O6Ru2Sr (space group P-31m, no. 162), biaxially strained by -3% in the (0001) plane by HSE06 => calculated minimum direct band gap 0.420 eV, elastic strain energy 20.76 meV atom⁻¹, average in-plane stress (σxx + σyy)/2 (tensile > 0) -7.899 GPa; vs measured: unstrained O6Ru2Sr (P-31m): band gap 0.4 eV (single crystal, 10 K, Ru L3 RIXS)
Cd5STe4 (space group I-4, no. 82) by DD-PBE0 => calculated minimum direct band gap 1.251 eV
antiperovskite AsMg3N (space group Pm-3m, no. 221), at a pressure of 5 GPa by PBEsol => calculated minimum direct band gap 1.552 eV
Ga3InP4 (space group R3m, no. 160) by HISS => calculated minimum direct band gap 2.288 eV
Cs2Mg2PSb (space group P4mm, no. 99) by evGW0@r2SCAN => calculated minimum direct band gap 2.101 eV
zinc-blende AlAs (space group F-43m) by DSH => calculated minimum direct band gap 3.000 eV; vs measured: smallest direct gap 3.1 eV (zincblende, low temperature)
ClCs4I4Tl (space group I4, no. 79) by DD-RSH-CAM => calculated minimum direct band gap 6.160 eV
Ge4RuP4 (space group P1), +3% biaxial strain in the (001) plane, other dimensions held by DD-r2SCANH => calculated minimum direct band gap 1.561 eV
As2O5Zr (space group Cmc21, no. 36) by LC-ωPBE => calculated minimum direct band gap 9.064 eV
WMoS3Se (space group P3m1), at 1 GPa by HSE06+D3(BJ) => calculated minimum direct band gap 1.491 eV
Mg2SSe4Zn3 (space group R3m, no. 160), biaxially strained by +1.6% in the (10-10) plane by HSE06 => calculated minimum direct band gap 2.462 eV, elastic strain energy 3.757 meV atom⁻¹, average in-plane stress (σxx + σyy)/2 (tensile > 0) 1.569 GPa
Sb4TeSe5 (space group Cm) by HSE06+D3(BJ) => calculated minimum direct band gap 0.268 eV
La2O5Pd2 (space group P42/m, no. 84) by r2SCAN50+SOC => calculated minimum direct band gap 6.659 eV
YSbO2S (space group P3m1) by RS-DDH => calculated minimum direct band gap 3.386 eV
O7Sn2Sr3 (space group Cmmm, no. 65) by DD-r2SCANH => calculated minimum direct band gap 5.164 eV
GaS (space group R-3m), -3% uniaxial strain along [11-20], other dimensions held by LDA => calculated minimum direct band gap 1.921 eV; vs measured: GaS (3-layer polytype, R-3m): band gap 2.55 eV (film, room-temperature photoluminescence)